r²SCAN run on hexagonal Laves phase YOs2 finished: average volume per atom = 17.9 Å^3/atom
r²SCAN+D4 run on Hg2SbF7 (space group C2/m) finished: average volume per atom = 20.9 Å^3/atom
r²SCAN run on SrPtCd (space group Pnma) finished: average volume per atom = 24.3 Å^3/atom [measured: volume 24.41 Å³/atom (298 K, diffraction)]
r²SCAN+rVV10 run on BaLaSb (space group I4/mmm) finished: average volume per atom = 37.9 Å^3/atom